Computed values

PBE+D3(BJ) run on CdTe (P63/mmc, hexagonal) finished: mean atomic volume = 27.4 Å3/atom [observed: CdTe (F-43m): volume 34.01 Å³/atom (diffraction)]
DFT (PBEsol) run on GeBiSbS4 (I-4m2, tetragonal) finished: mean atomic volume = 23.3 Å3/atom
EAM (force field) run on Pt4Au3 (R3m, rhombohedral), +2% [0001] uniaxial strain finished: mean atomic volume = 16.9 Å3/atom
PET-OMat-S (machine-learned potential) run on In2NSb (R3m), -0.75% uniaxial strain along [11-20] finished: mean atomic volume = 24.6 Å3/atom
WC run on cubic Laves phase HfMo2 finished: mean atomic volume = 17.7 Å3/atom [observed: volume 18.13 Å³/atom (diffraction)]
PET-OMat-S (machine-learned potential) run on Hf2ZrSnO8 (Cmmm, orthorhombic), under 6 GPa finished: mean atomic volume = 12.4 Å3/atom
r²SCAN+D3(BJ) run on SrSbSe2F (P4/nmm, tetragonal), under biaxial strain of -1.2% in the (001) plane finished: mean atomic volume = 23.5 Å3/atom
WC run on CdZn3S2Se2 (P3m1, trigonal), under biaxial strain of -3.6% in the (0001) plane finished: mean atomic volume = 21.0 Å3/atom
DFT (PBEsol) run on HfSi2O6 (C222, orthorhombic) finished: mean atomic volume = 17.0 Å3/atom
DFT (PBE) run on NbSiC2 (P63mc, hexagonal) finished: mean atomic volume = 12.4 Å3/atom
PBE+D3(BJ) run on ordered HfSe0.5Te1.5 (P3m1, trigonal) finished: mean atomic volume = 27.9 Å3/atom
DFT (r2SCAN) run on La2Zn17 (R-3m, rhombohedral) finished: mean atomic volume = 16.3 Å3/atom [observed: volume 16.89 Å³/atom (diffraction)]
PBE+U run on CaSrTi2O6 (Pmm2, orthorhombic) finished: mean atomic volume = 12.3 Å3/atom
GFN1-xTB (tight binding) run on Ga5AlAs6 (P3m1, trigonal), -1.6% [1-100] uniaxial strain finished: mean atomic volume = 23.5 Å3/atom
DFT (PBE) run on ZrMnNi (Amm2, orthorhombic) finished: mean atomic volume = 14.3 Å3/atom
DFT (PBE) run on KGdCr2O6 (P4/mmm, tetragonal), under biaxial strain of -3% in the (001) plane finished: mean atomic volume = 10.8 Å3/atom
rev-vdW-DF2 run on ScB3N4 (Pmm2, orthorhombic) finished: mean atomic volume = 9.5 Å3/atom
DFT (PBE) run on CaBe3O4 (P-62c, hexagonal) finished: mean atomic volume = 10.0 Å3/atom
DFT (PBEsol) run on K2GeAs2 (Ibam, orthorhombic) finished: mean atomic volume = 30.2 Å3/atom [observed: volume 30.58 Å³/atom (diffraction)]
DFT (PBE) run on HfTiMo2C4 (C2/m), -2% uniaxial strain along [010] finished: mean atomic volume = 10.7 Å3/atom
PET-OMat-S (machine-learned potential) run on PbTiO3 (Pm-3m, cubic), under 20 GPa finished: mean atomic volume = 11.4 Å3/atom [observed: PbTiO3 (P4mm) at ambient pressure: volume 12.63 Å³/atom (diffraction)]
PET-OMAD-S (machine-learned potential) run on alpha-Ga2O3 finished: mean atomic volume = 9.7 Å3/atom [observed: Ga2O3 (C2/m): volume 10.44 Å³/atom (273 K, diffraction)]
DFT (r2SCAN) run on β-NiZn (Pm-3m, cubic) finished: mean atomic volume = 11.6 Å3/atom [observed: volume 12.30 Å³/atom (diffraction)]
MACE-MPA-0 (machine-learned potential) run on SrCaScReO6 (F-43m) finished: mean atomic volume = 13.1 Å3/atom